DFT results

DFT (PBEsol) predicts that NbSbP₂O₁₀ [P4mm, #99] (+1.6% equibiaxial strain in (001), other strain components zero) (remark: without LO-TO splitting) has a highest Γ-point phonon frequency of 1102 cm⁻¹.
EAM (force field) predicts that Pt$_{4}$Au [#12] (remark: without LO-TO splitting) has a highest Γ-point phonon frequency of 155 cm⁻¹.
DFT (PBEsol) predicts that SrCa$_{2}$F$_{6}$ [#162] (+1.6% biaxial strain in the (0001) plane) (remark: without LO-TO splitting) has a highest Γ-point phonon frequency of 381 cm⁻¹.
PET-OMAD-S (machine-learned potential) predicts that In$_{3}$AlAs$_{2}$Bi$_{2}$ [#42] (remark: without LO-TO splitting) has a highest Γ-point phonon frequency of 308 cm⁻¹.
DFT (PBEsol) gives BeHg3Te4 [I-42m] (remark: without LO-TO splitting) a highest Γ-point phonon frequency of 428 cm⁻¹.
DFT (PBEsol) gives Cu2InAlO4 [P2/m] (remark: without LO-TO splitting) a highest Γ-point phonon frequency of 702 cm⁻¹.
r2SCAN meta-GGA predicts that Y$_{6}$WO$_{12}$ [#148] (-2.4% uniaxial strain along [0001]) (remark: without LO-TO splitting) has a highest Γ-point phonon frequency of 816 cm⁻¹.
r2SCAN+D3(BJ) predicts that ordered GaTe$_{0.75}$Se$_{0.25}$ [#6] (+4.5% shear strain between [100] and [010]) (remark: without LO-TO splitting) has a highest Γ-point phonon frequency of 291 cm⁻¹.
DFT (PBEsol) gives YSeF [P63mc] (remark: without LO-TO splitting) a highest Γ-point phonon frequency of 297 cm⁻¹.
HSE06 hybrid DFT gives Al$_{2}$RuCu [#225] (remark: without LO-TO splitting) a highest Γ-point phonon frequency of 324 cm⁻¹.
PET-OMat-S+D3(BJ) (machine-learned potential) predicts that Al$_{7}$NP$_{3}$As$_{3}$ [#160] (remark: without LO-TO splitting) has a highest Γ-point phonon frequency of 696 cm⁻¹.
SevenNet-0 (machine-learned potential) gives Hg3ZnSTe3 [R3m] (remark: without LO-TO splitting) a highest Γ-point phonon frequency of 255 cm⁻¹.
WC predicts that NbCd$_{2}$ [#191] (remark: without LO-TO splitting) has a highest Γ-point phonon frequency of 187 cm⁻¹.
DFT (PBEsol) predicts that Ti$_{2}$Si$_{2}$TeSe [#99] (remark: without LO-TO splitting) has a highest Γ-point phonon frequency of 380 cm⁻¹.
PET-OMAD-S (machine-learned potential) predicts that GaAlAsBi [#156] (remark: without LO-TO splitting) has a highest Γ-point phonon frequency of 337 cm⁻¹.
DFT (PBEsol) predicts that Ca4GaSn [P4/mmm] (remark: without LO-TO splitting) has a highest Γ-point phonon frequency of 183 cm⁻¹.
DFT-LDA predicts that CdZnSi$_{2}$SbP$_{3}$ [#1] (at 8 GPa) (remark: without LO-TO splitting) has a highest Γ-point phonon frequency of 536 cm⁻¹.
r2SCAN meta-GGA gives MgHg4S3Te2 [I-4m2] (remark: without LO-TO splitting) a highest Γ-point phonon frequency of 292 cm⁻¹.
PET-OMat-S (machine-learned potential) gives La$_{2}$NiCuC [#123] (remark: without LO-TO splitting) a highest Γ-point phonon frequency of 770 cm⁻¹.
HSE06 hybrid DFT predicts that MgScAlO$_{4}$ [#74] (remark: without LO-TO splitting) has a highest Γ-point phonon frequency of 700 cm⁻¹. Experiment gives MgScAlO4 (alloy, R-3m) a highest zone-centre phonon of 840 cm⁻¹ (polarised Raman scattering).
DFT (PBEsol) predicts that TiNb2Si2C5 [P3m1] (on the lattice of ZrNb2Si2C5) (remark: without LO-TO splitting) has a highest Γ-point phonon frequency of 722 cm⁻¹.
rVV10 gives Te$_{4}$Sb$_{3}$AsCl$_{4}$ [#8] (remark: without LO-TO splitting) a highest Γ-point phonon frequency of 197 cm⁻¹.
MACE-MPA-0 (machine-learned potential) gives Rb$_{2}$KAu$_{3}$Bi$_{2}$ [#166] (at 3 GPa) (remark: without LO-TO splitting) a highest Γ-point phonon frequency of 164 cm⁻¹.
DFT (PBEsol) gives SrSbH [#160] (remark: without LO-TO splitting) a highest Γ-point phonon frequency of 1636 cm⁻¹.
DFT (PBEsol) predicts that HfPt$_{2}$Si$_{2}$ [#139] (on the lattice of HfNi2Si2) (remark: without LO-TO splitting) has a highest Γ-point phonon frequency of 787 cm⁻¹.
HSE06 hybrid DFT predicts that Na3Sr3AsSb2 [P-62m] (at 3 GPa) (remark: without LO-TO splitting) has a highest Γ-point phonon frequency of 223 cm⁻¹.
PET-MAD-S 1.6 (machine-learned potential) predicts that FrK$_{2}$F$_{3}$ [#164] (+2.4% uniaxial strain along [0001]) (remark: without LO-TO splitting) has a highest Γ-point phonon frequency of 252 cm⁻¹.
DFT (PBEsol) gives Zn$_{2}$GeO$_{4}$ [#74] (remark: without LO-TO splitting) a highest Γ-point phonon frequency of 675 cm⁻¹. Experimentally, Zn2GeO4 (R-3) has a highest zone-centre phonon of 802 cm⁻¹ (micro-Raman).
PET-MAD-S 1.6 (machine-learned potential) predicts that ordered Cd$_{0.8}$Zn$_{0.2}$Te [#44] (remark: without LO-TO splitting) has a highest Γ-point phonon frequency of 173 cm⁻¹.
DFT-LDA gives pyrite-type GeO$_{2}$ (remark: without LO-TO splitting) a highest Γ-point phonon frequency of 704 cm⁻¹. In experiments on GeO2 (rutile-type, P42/mnm), the highest zone-centre phonon is 873 cm⁻¹ (300 K, micro-Raman spectroscopy).
DFT (PBEsol) predicts that PbFe$_{2}$S$_{4}$ [#87] (remark: without LO-TO splitting) has a highest Γ-point phonon frequency of 433 cm⁻¹.
r2SCAN meta-GGA predicts that ReCrB$_{2}$ [#38] (remark: without LO-TO splitting) has a highest Γ-point phonon frequency of 769 cm⁻¹.